{"formula": "monoclinic SrGdAgS₃", "sg": "C2/m, monoclinic", "xc": "r2SCAN+rVV10", "formation energy from the elements [eV atom⁻¹]": -1.82}
{"formula": "orthorhombic CeNi₄Ga", "sg": "Cmmm, orthorhombic", "xc": "r2SCAN", "formation energy from the elements [eV atom⁻¹]": -0.44}
{"formula": "monoclinic Pb₃HgBr₆", "sg": "P2₁/m, monoclinic", "xc": "r2SCAN", "formation energy from the elements [eV atom⁻¹]": -0.93}
{"formula": "tetragonal KBaRuO₄", "sg": "P4/nmm, tetragonal", "xc": "r2SCAN+rVV10", "formation energy from the elements [eV atom⁻¹]": -1.96}
{"formula": "triclinic HfMoO₄(TeO₃)", "sg": "P1, triclinic", "xc": "r2SCAN+D4", "formation energy from the elements [eV atom⁻¹]": -2.31}
{"formula": "tetragonal CsTiF₄", "sg": "P4/mmm, tetragonal", "xc": "r2SCAN+U", "formation energy from the elements [eV atom⁻¹]": -3.54}
{"formula": "Cs3SbSe4", "sg": "I-43m", "xc": "r2SCAN+rVV10", "formation energy from the elements [eV atom⁻¹]": -1.04}
{"formula": "monoclinic NaAgOs₂O₆", "sg": "P2/c, monoclinic", "xc": "r2SCAN", "formation energy from the elements [eV atom⁻¹]": -1.09}
{"formula": "trigonal RbVWCl₆", "sg": "P3m1, trigonal", "xc": "r2SCAN+U", "formation energy from the elements [eV atom⁻¹]": -1.52}
{"formula": "trigonal Y₂CuSe₃Br", "sg": "P3m1, trigonal", "xc": "r2SCAN+rVV10", "formation energy from the elements [eV atom⁻¹]": -1.68}
{"formula": "Mn3Al2Si3O12", "sg": "Ia-3d", "experimental value": "formation enthalpy -5695 kJ/mol (polycrystal)", "xc": "r2SCAN+U+rVV10", "formation energy from the elements [eV atom⁻¹]": -2.90}
{"formula": "orthorhombic Li₇Mn₅As₆", "sg": "C222, orthorhombic", "xc": "PBE", "formation energy from the elements [eV atom⁻¹]": -0.44}
{"formula": "orthorhombic Sc₂O₂(SO₄)", "sg": "C222, orthorhombic", "xc": "PBE0", "formation energy from the elements [eV atom⁻¹]": -2.65}
{"formula": "CaCo2O4", "sg": "I-4", "xc": "PBE", "formation energy from the elements [eV atom⁻¹]": -1.46}
{"formula": "tetragonal LuAgF₄", "sg": "I4/mcm, tetragonal", "xc": "r2SCAN", "formation energy from the elements [eV atom⁻¹]": -3.29}
{"formula": "orthorhombic CaYMoO₄", "sg": "Imma, orthorhombic", "xc": "r2SCAN+U", "formation energy from the elements [eV atom⁻¹]": -3.02}
{"formula": "orthorhombic ScMoRe", "sg": "Imma, orthorhombic", "xc": "r2SCAN", "formation energy from the elements [eV atom⁻¹]": -0.20}
{"formula": "trigonal RbPt₂S₃", "sg": "P-3m1, trigonal", "xc": "r2SCAN", "formation energy from the elements [eV atom⁻¹]": -0.82}
{"formula": "Cr3GeO6", "sg": "R-3", "xc": "r2SCAN+U", "formation energy from the elements [eV atom⁻¹]": -2.19}
{"formula": "rhombohedral La₂Y₂GeH₂TeS₂", "sg": "R3m, rhombohedral", "xc": "optB86b-vdW", "formation energy from the elements [eV atom⁻¹]": -1.54}
{"formula": "orthorhombic V₃O₄", "sg": "Fdd2, orthorhombic", "xc": "r2SCAN+U", "formation energy from the elements [eV atom⁻¹]": -2.40}
{"formula": "tetragonal MnFeIr", "sg": "I4mm, tetragonal", "xc": "r2SCAN", "formation energy from the elements [eV atom⁻¹]": -0.17}
{"formula": "MnNiAs", "sg": "P63/mmc", "xc": "r2SCAN", "formation energy from the elements [eV atom⁻¹]": -0.27}
{"formula": "orthorhombic LiCaBi", "sg": "Pnma, orthorhombic", "xc": "HSE06", "formation energy from the elements [eV atom⁻¹]": -0.93}